Calculated properties

Task: estimate the PBE+D3(BJ) result for MoCrO₅S in Pm.
Answer: shortest distance from S to its first shell of neighbours 1.998 Å and longest distance from S to its first shell of neighbours 1.998 Å

Q: What does MACE-MPA-0 (machine-learned potential) give for MgHfTa₂O₈ in P2 (remark: without LO-TO splitting)?
A: The highest zone-center phonon is 819 cm-1.

Task: estimate the DFT (PBE) result for ordered Sc₀.₅In₀.₅N in Fd3̄m.
Answer: bulk modulus 179 GPa

Task: estimate the vdW-DF result for W₂CoPtP₂ in Pmn2₁ (biaxial ε∥ = -1%, (001) plane).
Answer: density of states within about 0.4 eV of the Fermi level 0.622 states/eV per atom

Q: What does SCAN give for an atomically thin sheet of ordered WS₀.₅Se₁.₅ (in-plane uniaxial ε = +1%, ⊥ shortest lattice translation)?
A: The calculated smallest direct gap is 1.633 eV.

Q: What does DFT (r2SCAN) give for L12 FeNi₃?
A: The volume is 10.9 Å³/atom.
In the lab, FeNi3 (Pm-3m) shows a volume of 11.14 Å³/atom (diffraction).

Task: estimate the DFT (PBEsol) result for TiCoZn₂ in Fm3̄m.
Answer: density of states within about 0.2 eV of the Fermi level 0.548 states/eV per atom and mean Fermi velocity 3.598 10⁵ m/s

Task: estimate the DFT (PBE) result for ordered Ge₁.₅Si₁.₅N₄ in R3.
Answer: lowest optical phonon at the zone centre (negative if imaginary) 172.1 cm⁻¹